compound	symmetry	case	method	remark	result	observed
tetragonal Sc₃Rh₂Pt	P4/mmm	-3% (001) biaxial strain, out-of-plane dimension fixed	r2SCAN	doubtful: the k-mesh, or the interpolation on it, may be too coarse	density of electronic states g(E) within roughly 0.2 eV on either side of the Fermi level 0.375 states/eV per atom; ΔE vs. the undeformed cell 35.12 meV atom⁻¹; average in-plane stress (σxx + σyy)/2 (tensile > 0) -11.81 GPa	-
orthorhombic AgAlSe₂ (silver aluminum diselenide)	Pna2₁	-	r2SCAN	-	volume per atom 24.7 Å³ per atom	AgAlSe2 (I-42d): volume 23.83 Å³/atom (diffraction)